Calculations on a sheet of SnSb2S2Te2 (-1% biaxial strain in its plane) with r2SCAN+rVV10 (remark: doubtful) yield a conduction band minimum below the vacuum level of 3.97 eV. Calculations on strontiofluorite (SrF2) with PBE yield a theoretical lowest direct band-gap energy E_dir of 6.848 eV. Calculations on Pd2NiSi6 (Immm, orthorhombic) with PBE yield a cell volume per atom of 15.4 Å3/atom. Calculations on CaV2As2 (P-3m1) (+1.5% biaxial strain in the (0001) plane) with LDA yield a mean density of states in a window of roughly ±0.2 eV centred on EF of 0.478 states/eV per atom, a strain energy Es of 5.378 meV per atom and a mean in-plane stress σ∥ (positive = tensile) of 3.012 GPa. With PBEsol, we obtain for Zn2HgS2Te (P3m1, trigonal) (on the lattice of Cd2HgS2Te) a theoretical band gap of 0.00 eV. With SevenNet-0 (machine-learned potential), we obtain for BaHf3O6 (P4/mmm, tetragonal) an E_f of -2.86 eV/atom. With rev-vdW-DF2, we obtain for WSSe (R3m) a cell volume per atom of 19.2 Å3/atom. With PBEsol, we obtain for ordered Sc0.75Ga0.25N (P21/m, monoclinic) an E_f of -1.58 eV/atom. Calculations on Sn3Ge5 (Pm) (at 2 GPa) with r²SCAN yield a maximum distance from Sn to its first-shell neighbors of 2.769 Å and a volume change of -3.203 %. With HSE06@PBE, we obtain for In8Te3Se3S2 (P3m1, trigonal) (+2.4% uniaxial strain along [1-100], other dimensions held) (remark: doubtful: the gap is so narrow that the bands may be crossed or inverted) a theoretical band gap of 0.07 eV. Calculations on CsCl-type SiRu (Pm-3m, cubic) (+1.6% biaxial strain in the (001) plane, other dimensions held) with AM05 yield a mean density of states in a window of roughly ±0.2 eV centred on EF of 0.123 states/eV per atom, a strain energy Es of 12.62 meV per atom and a mean in-plane stress σ∥ (positive = tensile) of 9.833 GPa. Calculations on RhCo3 (Cmc21, orthorhombic) with SevenNet-0 (machine-learned potential) yield a modulus of rigidity (Hill average) of 57.12 GPa, a Hill-averaged Young's modulus of 154.0 GPa, a Poisson's ratio from the Hill-averaged bulk and shear moduli of 0.348, a polycrystalline longitudinal sound velocity of 4.964 km/s, an isotropic aggregate VS of 2.394 km/s and a θD from elastic constants of 353.4 K. Calculations on ordered Ga1.5Al0.5O3 (Cm, monoclinic) (+0.5% biaxial strain in the (100) plane) with RPBE yield a hole effective mass (harmonic mean over directions) of 3.585 m₀. Calculations on Mn2Fe3 (Fmmm, orthorhombic) (-3.6% biaxial strain in the (001) plane) with SCAN yield a total magnetic moment per atom of 1.57 μB per atom. With WC, we obtain for layered Li2MnO3 (C2/m) a hole effective mass (harmonic mean over directions) of 3.221 m₀ and a maximum local spin moment of 2.316 Bohr magnetons. Experimentally, it has an ordered moment of 2.345 μB (for Mn, 6 K, neutron powder diffraction). With PBE+D3(BJ), we obtain for HgBiO2 (P63/mmc) a cell volume per atom of 19.6 Å3/atom.